Simulation summary

compound & space group & case & method & result & observed \\
\hline
O & Cmcm & starting from the P$\bar{1}$ structure & r2SCAN+D3(BJ) & calculated E$_g$^dir 1.278 eV & - \\
Pb5SnSe6 & P-3m1 & +1% uniaxial strain along [0001] & HSE & calculated E$_g$^dir 0.599 eV; strain energy -0.109 meV per atom; σ (uniaxial, tension positive) 0.534 GPa & - \\
InS & Pnnm & ε_[001] = +0.5%, uniaxial & HSE & calculated E$_g$^dir 2.662 eV; reciprocal of the direction-averaged inverse hole effective mass 0.684 m₀; strain energy 0.155 meV per atom; σ (uniaxial, tension positive) 0.365 GPa & unstrained InS (Pnnm): smallest direct gap = 2.44 eV (single crystal, 300 K, optical measurements) \\
PtZrSnSe$_6$ & P312 & - & HSE & calculated E$_g$^dir 1.587 eV & - \\
BiAs$_3$Se$_6$ & P2$_1$/m & (001) plane strained biaxially by +0.75% & B3LYP & calculated E$_g$^dir 1.729 eV & - \\
C$_5$H$_4$Br$_2$OS$_2$ & C2/c & - & HSE06+D3(BJ) & calculated E$_g$^dir 3.674 eV & - \\
ordered Rb$_{1.5}$K$_{0.5}$ZnPb & Pm & (001) plane strained biaxially by -0.75% & GLLB-SC & calculated E$_g$^dir 1.235 eV & - \\
C2H12N12O4 & C2/c & - & rVV10 & calculated E$_g$^dir 2.016 eV & - \\